Calculated properties

InAlB2N4 [Pm] by HSE06 hybrid DFT -> calculated smallest direct gap 3.502 eV
Cd3ZnSe4 [R3m, no. 160] by HSE06 hybrid DFT -> calculated smallest direct gap 1.552 eV
AuNiTe2 [R-3m, no. 166] by r2SCAN meta-GGA -> near-Fermi-level density of states (DOS, window half-width ≈ 0.2 eV) 0.587 states/eV per atom, Fermi-surface average of v_F 6.893 10⁵ m/s, unscreened plasma energy averaged over polarisation directions 6.578 eV, ω_p (basal plane) 6.863 eV, c-axis unscreened plasma energy 5.967 eV, direction-averaged ρλ 8.914 10⁻¹⁶ Ω m²
Ag3B [P6322, no. 182] by DFT (PBEsol) -> mean atomic volume 15 Å3/atom
TiSnS4 [P-3m1, no. 164], (0001) in-plane biaxial strain of +1.5% by MACE-MPA-0+D3(BJ) (machine-learned potential) -> strain energy 4.741 meV/atom, mean in-plane stress (negative in compression) 2.419 GPa
MgZn2O3 [I4/mmm, no. 139], (001) in-plane biaxial strain of +1.5% by r2SCAN meta-GGA -> calculated smallest direct gap 3.323 eV; vs experimental value: MgZn2O3 (alloy, P63mc): band gap 3.99 eV (film, optical transmission)
magnesium boronitride [P4/mmm, no. 123], +2% strain along [001], no Poisson relaxation by vdW-DF3-opt1 -> strain energy 3.095 meV/atom, uniaxial stress (tension positive) 5.151 GPa
CrIr3 [Pm-3m, no. 221], (110) in-plane biaxial strain of +0.75% by PET-OMat-S (machine-learned potential) -> mean atomic volume 14 Å3/atom